Computed values

According to PW91, CsCl-type HgMn in Pm-3m has a net magnetic moment μ of 0.00 μB/atom.
According to hybrid DFT (HSE06), ordered GaP0.75Sb0.25 in Amm2 (on the lattice of Ga4P3As) has a calculated energy gap of 1.00 eV.
According to DFT (r2SCAN), a sheet of CdF2 has an IP of 9.14 eV.
Experimentally, O8Sr3V2 (R-3m) has a volume of 14.10 Å³/atom (diffraction). At the DFT (PBEsol) level, O8Sr3V2 in R-3m shows a cell volume per atom of 13.9 A^3/atom.
In the lab, In2S3 (R-3c) shows a volume of 21.83 Å³/atom (diffraction). At the PBE+D3(BJ) level, In2S3 in R-3m shows a cell volume per atom of 22.1 A^3/atom.
According to SCAN, Fe3Ga in Fm-3m (on the lattice of Fe3Si) has a calculated energy gap of 0.00 eV.
At the vdW-DF-cx level, BiO3Ru in R3c (-3.6% biaxial strain in the (0001) plane) shows a near-Fermi-level density of states (DOS, window half-width ≈ 0.2 eV) of 0.777 states/eV per atom.
At the PET-OMAD-S (machine-learned potential) level, L12 Au3Li shows a polycrystalline P-wave velocity of 3.337 km s⁻¹, a transverse sound velocity vt of the polycrystalline aggregate of 1.627 km s⁻¹ and a Debye temperature derived from elastic moduli of 217.0 K.
In experiments on unstrained Br3CdCs (P63/mmc), the optical gap is 4.1 eV (experimental value quoted from earlier work). At the PBE+D3(BJ) level, hexagonal Br3CdCs (+1% uniaxial strain along [0001]) shows a calculated lowest direct band-gap energy E_dir of 2.876 eV.
In experiments on O2Ti (anatase, I41/amd) at ambient pressure, the band gap is 3.2 eV (bulk). At the GFN1-xTB (tight binding) level, O2Ti in P42/nmc (at 16 GPa) (remark: doubtful: it relaxed to a cell whose proportions differ from the given one's by over 8%) shows a calculated energy gap of 1.86 eV.
At the DFT (LDA) level, ordered Zr1.5Ti0.5O3Se in Pm shows a direction-averaged hole mass mh (harmonic mean) of 0.533 m_e.
At the DFT (PBEsol) level, HgS2Sb in R-3m shows a cell volume per atom of 22.9 A^3/atom.
According to DFT (r2SCAN), ordered Sn0.5Ge0.5N in Ima2 (+1% biaxial strain in the (001) plane) has an electron effective mass of 0.26 m_e.
At the PET-MAD-S 1.6 (machine-learned potential) level, AgMo3 in P4/mmm (remark: doubtful: it relaxed to a cell whose proportions differ from the given one's by over 8%) shows an elastic modulus C44 of 81.49 GPa, a Poisson's ratio (Voigt–Reuss–Hill average) of 0.345, a polycrystalline P-wave velocity of 4.700 km s⁻¹, a transverse sound velocity vt of the polycrystalline aggregate of 2.284 km s⁻¹ and a Debye temperature derived from elastic moduli of 302.0 K.
At the DFT (PBEsol) level, AlGa2GdO6 in R3 (+1.5% uniaxial strain along [0001]) shows a net magnetic moment μ of 0.70 μB/atom.
At the HSE06@PBE level, AgAu3O2 in R-3m (-0.75% biaxial strain in the (0001) plane) shows a calculated lowest direct band-gap energy E_dir of 1.943 eV.